Computed values

Task: estimate the rVV10 result for orthorhombic CoPbH3 (Cmcm) (+2.4% biaxial strain parallel to (010), zero out-of-plane strain).
Answer: DOS near EF (about ±0.2 eV) 0.493 states/eV per atom, strain energy per atom 5.985 meV per atom and ⟨σ∥⟩ (tension positive) 3.186 GPa

Task: estimate the DFT (r2SCAN) result for 2H-CuAlO2 (P63/mmc) (+2.4% biaxial strain in the (0001) plane) (remark: without LO-TO splitting).
Answer: highest-frequency Γ mode without LO–TO splitting 834 1/cm
Experiment gives unstrained CuAlO2 (rhombohedral delafossite, R-3m) a highest zone-centre phonon of 767.2 cm⁻¹ (Raman spectroscopy).

Task: estimate the PET-OMat-S (machine-learned potential) result for Hf4Co7Ge6 (Im-3m).
Answer: E_form -0.58 eV/atom

Task: estimate the MACE-MPA-0 (machine-learned potential) result for monoclinic NbTiO4 (Pc).
Answer: atomic volume 10.3 A^3/atom

Q: What does DFT-PBEsol give for hexagonal MoFeSn (P63/mmc)?
A: The E_form is 0.17 eV/atom.

Q: What does DFT-PBEsol give for monoclinic Lu4In4AlGaN10 (Pm)?
A: The ⟨dNN⟩ (Lu site, 6-fold coordination) is 2.309 Å.

Q: What does DFT-PBEsol give for hexagonal ScIn2AlO6 (P-6m2)?
A: The E_form is -2.43 eV/atom.

Task: estimate the DFT-PBE result for CdMnAsCl (R3m) (-2% biaxial strain in the (10-10) plane) (remark: not the ground state).
Answer: (10-10) out-of-plane strain 2.796 %